Task: estimate the DFT (PBEsol) result for Ba3Si6N4O9 [No. 143] (+1.5% biaxial strain in the (0001) plane).
Answer: lattice parameter a 7.385 angstrom, lattice parameter c 6.688 angstrom, crystal density 4.104 g cm⁻³, mean nearest-neighbor separation 1.799 angstrom, d_min(Ba–first shell) 2.678 angstrom and longest Ba bond length in the first coordination shell 3.122 angstrom

Task: estimate the rev-vdW-DF2 result for Ge3Cl8 [No. 14] (-0.8% uniaxial strain along [010]).
Answer: lattice parameter a 6.909 angstrom, b 6.230 angstrom, lattice parameter c 13.26 angstrom, crystal density 3.129 g cm⁻³, mean nearest-neighbor separation 2.368 angstrom and d_min(Ge–first shell) 2.271 angstrom

Task: estimate the DFT (PBEsol) result for HfSeN2S [I-4m2].
Answer: lattice parameter a 3.605 angstrom, lattice parameter c 11.85 angstrom, crystal density 6.851 g cm⁻³ and mean nearest-neighbor separation 2.101 angstrom

Q: What does DFT (PBE) give for AgAl [Pmmn] (+2.4% biaxial strain in the (010) plane)?
A: The lattice parameter a is 3.174 angstrom, the b is 3.798 angstrom, the lattice parameter c is 5.662 angstrom, the crystal density is 6.561 g cm⁻³, the mean nearest-neighbor separation is 2.772 angstrom and the d_min(Ag–first shell) is 2.772 angstrom.

Task: estimate the DFT (PBEsol) result for ZrTaWSi6 [No. 3] (-1.5% uniaxial strain along [010]).
Answer: lattice parameter a 4.774 angstrom, b 6.484 angstrom, lattice parameter c 4.800 angstrom, crystal density 8.005 g cm⁻³, mean nearest-neighbor separation 2.533 angstrom and d_min(W–first shell) 2.542 angstrom

Task: estimate the DFT (PBEsol) result for RhO2 [P42/mnm] (+1.5% uniaxial strain along [110]).
Answer: lattice parameter a 4.498 angstrom, lattice parameter c 3.064 angstrom, crystal density 7.228 g cm⁻³, mean nearest-neighbor separation 1.948 angstrom, d_min(O–first shell) 1.935 angstrom and longest O bond length in the first coordination shell 1.972 angstrom
Experiment gives unstrained RhO2 (P42/mnm) a density of 7.2 g/cm³. Experiment gives unstrained RhO2 (rutile, P42/mnm) a = 4.489, c = 3.09 Å.

Q: What does DFT (PBEsol) give for W3Ti5Si6Ge2 [No. 25]?
A: The lattice parameter a is 3.043 angstrom, the b is 8.012 angstrom, the lattice parameter c is 9.687 angstrom, the crystal density is 7.767 g cm⁻³ and the mean nearest-neighbor separation is 2.597 angstrom.

Task: estimate the DFT (PBE) result for W2MoCrN4 [No. 8] (-0.75% biaxial strain in the (100) plane) (remark: doubtful).
Answer: lattice parameter a 12.27 angstrom, b 2.810 angstrom, lattice parameter c 4.873 angstrom, crystal density 12.30 g cm⁻³, mean nearest-neighbor separation 2.106 angstrom and d_min(Cr–first shell) 2.077 angstrom

Q: What does DFT (PBE) give for Cu2CdSnO4 [No. 12] (+0.75% biaxial strain in the (001) plane)?
A: The lattice parameter a is 12.01 angstrom, the b is 3.318 angstrom, the lattice parameter c is 5.955 angstrom, the crystal density is 6.022 g cm⁻³, the mean nearest-neighbor separation is 1.951 angstrom and the d_min(Cu–first shell) is 1.873 angstrom.

Q: What does DFT (PBE) give for Cu2GaAlO4 [No. 164] (+1% biaxial strain in the (0001) plane)?
A: The lattice parameter a is 2.978 angstrom, the lattice parameter c is 11.44 angstrom, the crystal density is 5.441 g cm⁻³, the mean nearest-neighbor separation is 1.899 angstrom, the d_min(Cu–first shell) is 1.870 angstrom and the longest Cu bond length in the first coordination shell is 1.875 angstrom.

Q: What does DFT (PBE) give for Ga3PAs2 [No. 156] (-1.5% biaxial strain in the (0001) plane)?
A: The lattice parameter a is 3.945 angstrom, the lattice parameter c is 9.872 angstrom, the crystal density is 4.866 g cm⁻³, the mean nearest-neighbor separation is 2.416 angstrom, the d_min(Ga–first shell) is 2.385 angstrom and the longest Ga bond length in the first coordination shell is 2.483 angstrom.

Q: What does DFT (PBE) give for ordered AuGa0.5Al1.5 [No. 47] (at 6 GPa)?
A: The lattice parameter a is 3.629 angstrom, the b is 3.921 angstrom, the lattice parameter c is 7.650 angstrom, the crystal density is 8.306 g cm⁻³, the mean nearest-neighbor separation is 2.646 angstrom and the d_min(Al–first shell) is 2.630 angstrom.

Task: estimate the r2SCAN meta-GGA result for Al4HfZrC5 [No. 160] (-3% biaxial strain in the (0001) plane).
Answer: lattice parameter a 3.228 angstrom, lattice parameter c 41.40 angstrom, crystal density 5.838 g cm⁻³, mean nearest-neighbor separation 2.048 angstrom, d_min(C–first shell) 1.896 angstrom and longest C bond length in the first coordination shell 2.346 angstrom

Task: estimate the DFT-LDA result for orthorhombic WP2 (+1.2% uniaxial strain along [100]).
Answer: lattice parameter a 3.171 angstrom, b 11.06 angstrom, lattice parameter c 4.917 angstrom, crystal density 9.471 g cm⁻³, mean nearest-neighbor separation 2.258 angstrom and d_min(W–first shell) 2.466 angstrom
As measured, WP2 (beta, orthorhombic, Cmc21) has a = 3.165, c = 4.973 Å (Cmc21 setting, on the paper's own axes). As measured, unstrained WP2 (MoP2 type, Cmc21) has a density of 9.17 g/cm³.

Q: What does PBE+U give for Ba2Lu2Mn4O11 [No. 65]?
A: The lattice parameter a is 8.110 angstrom, the b is 15.40 angstrom and the lattice parameter c is 3.813 angstrom.

Q: What does DFT (PBE) give for ordered MgSe0.25Te0.75 [No. 156] (-0.75% biaxial strain in the (0001) plane)?
A: The lattice parameter a is 4.487 angstrom, the lattice parameter c is 14.77 angstrom, the crystal density is 3.603 g cm⁻³, the mean nearest-neighbor separation is 2.721 angstrom, the d_min(Se–first shell) is 2.591 angstrom and the longest Se bond length in the first coordination shell is 2.680 angstrom.

Q: What does rev-vdW-DF2 give for MgCuO2 [P4mm]?
A: The lattice parameter a is 3.903 angstrom, the lattice parameter c is 10.32 angstrom, the crystal density is 3.796 g cm⁻³, the mean nearest-neighbor separation is 1.962 angstrom, the d_min(O–first shell) is 1.954 angstrom and the longest O bond length in the first coordination shell is 1.968 angstrom.

Task: estimate the DFT (PBE) result for Sn6As3I2Cl [No. 12].
Answer: lattice parameter a 7.487 angstrom, b 12.99 angstrom, lattice parameter c 7.943 angstrom, crystal density 5.559 g cm⁻³, mean nearest-neighbor separation 3.026 angstrom and β (conventional cell) 108.4 °

Task: estimate the DFT (PBEsol) result for TiGe2TaO6 [No. 225] (at 16 GPa).
Answer: lattice parameter a 7.655 angstrom, crystal density 6.960 g cm⁻³, mean nearest-neighbor separation 2.059 angstrom, d_min(Ta–first shell) 1.935 angstrom, longest Ta bond length in the first coordination shell 1.935 angstrom and volume change -6.640 %

Q: What does DFT (PBEsol) give for wurtzite InN [No. 186]?
A: The lattice parameter a is 3.531 angstrom, the lattice parameter c is 5.703 angstrom, the crystal density is 6.947 g cm⁻³ and the mean nearest-neighbor separation is 2.152 angstrom.
In experiments on it, a = 3.54, c = 5.704 Å (hexagonal) and the density is 6810 kg/m³, or 6.81 g/cm³ (wurtzite, 300 K).

Task: estimate the DFT (PBE) result for ordered In0.5Al0.5N [No. 156] (at 6 GPa).
Answer: lattice parameter a 3.292 angstrom, lattice parameter c 5.439 angstrom, crystal density 5.522 g cm⁻³, mean nearest-neighbor separation 1.947 angstrom, d_min(Al–first shell) 1.861 angstrom and longest Al bond length in the first coordination shell 1.976 angstrom

Task: estimate the DFT (PBE) result for BaTi3O6 [P4/mmm] (at 6 GPa).
Answer: lattice parameter a 3.924 angstrom, lattice parameter c 7.637 angstrom, crystal density 5.323 g cm⁻³, mean nearest-neighbor separation 2.067 angstrom, d_min(Ba–first shell) 2.775 angstrom and longest Ba bond length in the first coordination shell 2.893 angstrom

Task: estimate the PBE+U result for SrMn2P2O10 [No. 70].
Answer: lattice parameter a 7.550 angstrom, b 11.74 angstrom and lattice parameter c 16.07 angstrom

Q: What does PBE+U give for Mg5ZrCr4O15 [No. 25]?
A: The lattice parameter a is 3.874 angstrom, the b is 18.22 angstrom and the lattice parameter c is 4.552 angstrom.

Task: estimate the DFT (PBE) result for KYS2 [No. 166] (-1.5% biaxial strain in the (0001) plane).
Answer: lattice parameter a 3.992 angstrom, lattice parameter c 22.29 angstrom, crystal density 3.112 g cm⁻³, mean nearest-neighbor separation 2.863 angstrom, d_min(S–first shell) 2.754 angstrom and longest S bond length in the first coordination shell 2.754 angstrom
In experiments on unstrained KYS2 (α-NaFeO2 type, R-3m), a = 4.022, c = 21.85 Å.

Task: estimate the rev-vdW-DF2 result for CdI2-type FeI2.
Answer: lattice parameter a 3.959 angstrom, lattice parameter c 6.626 angstrom, crystal density 5.716 g cm⁻³, mean nearest-neighbor separation 2.801 angstrom, d_min(I–first shell) 2.801 angstrom and longest I bond length in the first coordination shell 2.801 angstrom
When FeI2 (P-3m1) is measured, a = 4.04, c = 6.75 Å (CdI2 type) and the density is 5.31 g/cm³ (hexagonal).

Q: What does PBE+U give for K5MnO4 [Pmn21]?
A: The lattice parameter a is 8.518 angstrom, the b is 6.920 angstrom and the lattice parameter c is 6.703 angstrom.

Task: estimate the DFT (PBE) result for hcp Ag [No. 194] (-0.75% biaxial strain in the (0001) plane).
Answer: lattice parameter a 2.911 angstrom, lattice parameter c 4.835 angstrom, crystal density 10.09 g cm⁻³, mean nearest-neighbor separation 2.911 angstrom, d_min(Ag–first shell) 2.911 angstrom and longest Ag bond length in the first coordination shell 2.944 angstrom
Experimentally, unstrained Ag (Fm-3m) has a density of 10.49 g/cm³ (at STP). Experimentally, unstrained Ag (P63/mmc) has a = 2.93, c = 4.79 Å (diffraction).

Q: What does DFT (PBEsol) give for VO2 [Pnma]?
A: The lattice parameter a is 5.875 angstrom, the b is 3.798 angstrom, the lattice parameter c is 8.380 angstrom, the crystal density is 2.947 g cm⁻³, the mean nearest-neighbor separation is 1.791 angstrom and the shortest V nearest-neighbor distance is 1.756 angstrom.
Measurements on VO2 (P21/c) find a density of 4.65 g/cm³.

Q: What does r2SCAN meta-GGA give for Zn8S5Se3 [P3m1] (+1% biaxial strain in the (0001) plane)?
A: The lattice parameter a is 3.918 angstrom, the lattice parameter c is 25.28 angstrom, the crystal density is 4.547 g cm⁻³, the mean nearest-neighbor separation is 2.364 angstrom, the d_min(Zn–first shell) is 2.330 angstrom and the longest Zn bond length in the first coordination shell is 2.458 angstrom.

Q: What does DFT (PBE) give for KNi2Pb9 [No. 191]?
A: The lattice parameter a is 9.731 angstrom and the lattice parameter c is 4.486 angstrom.

Q: What does DFT (PBE) give for SrAl2HfO6 [No. 123]?
A: The lattice parameter a is 3.718 angstrom, the lattice parameter c is 7.455 angstrom, the crystal density is 6.704 g cm⁻³, the mean nearest-neighbor separation is 1.997 angstrom, the d_min(Hf–first shell) is 2.461 angstrom and the longest Hf bond length in the first coordination shell is 2.629 angstrom.